MnSb4Se7 (C2/m) (parallel magnetic moments) was studied in LDA, where its max. atomic spin moment m_s equals 4.298 μB.
C14H8Fe2N6O4S4 (P-1) was studied in DD-RSH-CAM, where its max. atomic spin moment m_s equals 3.748 μB.
Within rev-vdW-DF2, H4MnO2F2 (C2/m) is found to have a max. atomic spin moment m_s of 4.549 μB and a median photon energy of the optical transitions of 12.24 eV.
Within LDA+U, BiCrCl6 (C2) (spins parallel) is found to have a max. atomic spin moment m_s of 2.891 μB.
ZrMnLiS4 (Imma) was studied in HSE, where its max. atomic spin moment m_s equals 4.055 μB.
Within r²SCAN, ilmenite-type MnGeO3 (-0.5% equibiaxial strain in (0001)) is found to have a max. atomic spin moment m_s of 4.503 μB, a total energy per atom referenced to zero strain of 0.757 meV per atom and an avg. in-plane stress (+ = tension) of -2.038 GPa. When unstrained MnGeO3 (R-3) is measured, the ordered moment is 4.6 μB (for Mn, 4.2 K, time-of-flight neutron powder diffraction).
IrGdC2 (Pnma) was studied in PBE+U, where its max. atomic spin moment m_s equals 6.880 μB.
MoRb2OCl5 (I4mm) (+1% equibiaxial strain in (110)) was studied in HSE, where its max. atomic spin moment m_s equals 0.388 μB.
SnCr3PbO9 (Cc) was studied in PBE+U, where its max. atomic spin moment m_s equals 2.930 μB.
Within LDA, Cs2FeF6 (P-3m1) (spins alternating (0001) planes) is found to have a max. atomic spin moment m_s of 1.804 μB.
Ni8Pd2CoMn (P-1) (+2.4% equibiaxial strain in (001)) was studied in r²SCAN, where its max. atomic spin moment m_s equals 3.852 μB.
Within GGA-PBEsol, LaMn2SiN (Cmcm) (+1.5% uniaxial strain along [100], other dimensions held) is found to have a max. atomic spin moment m_s of 1.968 μB.